Calculated properties

Within LAK, MgBi2O4 (C2/m) (at p = 6 GPa) is found to have a computed E_g of 2.32 eV. Within HSE06 hybrid DFT, Ca4Sb2S (I-42d) (-0.5% equibiaxial strain in (001)) is found to have an ε_⊥ (normal to the (001) plane) of 0.261 %. Within TM, lanthanum iron oxide (P4/mbm) (remark: doubtful) is found to have a volume of 11.4 Å3/atom. Experiment gives LaFeO3 (Pnma) a volume of 12.14 Å³/atom (275 K, diffraction). Ir6SnGe (P4/nbm) was studied in DFT-LDA, where its N(E) within ~0.4 eV of E_F equals 0.702 states/eV per atom. WMoO6 (P3m1) was studied in sX-LDA, where its computed minimum vertical band gap equals 2.798 eV. Within HSE06 hybrid DFT, Li3NbS2Se2 (Cmm2) (-0.8% biaxial strain in the (100) plane) is found to have a longest Nb–X distance (X = first-shell neighbor) of 2.390 Å. Within DFT (PBEsol), Co4CuPt3 (Cm) is found to have a N(E) within ~0.2 eV of E_F of 0.997 states/eV per atom, a spin polarization P close to the Fermi level of -66.87 % and a largest atomic spin magnetic moment of 1.816 Bohr magnetons. Within WC, In3Al2N2P3 (R3m) (-3% equibiaxial strain in (0001)) is found to have a computed E_g of 0.00 eV. Within PBEsol+SOC, a two-dimensional (2D) nanosheet of thorium nitride iodide is found to have an E_vac − E_CBM of 3.30 eV. ZrMn6GaPb5 (P-6m2) was studied in optPBE-vdW (remark: not the ground state), where its total magnetic moment per atom equals 1.07 Bohr magnetons per atom. Within HSE06 hybrid DFT, AgIrCu2Al2 (Fmm2) is found to have a formation energy from the elements of -0.04 eV per atom. Within B1WC, NaCd2InS4 (Amm2) is found to have a computed E_g of 1.15 eV. Cd2SnZn2Te5 (Cm) (ordered Cm structure with 53% unlike-atom pairs) was studied in r2SCAN meta-GGA, where its formation energy from the elements equals -0.41 eV per atom. Within PET-OMAD-S (machine-learned potential), Cs4HgP2 (R-3m) is found to have a volume of 42.9 Å3/atom. Within DFT (PBEsol), Pt2CoAl3 (P4/mmm) is found to have a bulk modulus K of 202 GPa. CaCdPH (R-3m) was studied in MS-B86bl, where its conduction-band effective mass equals 0.48 m_0.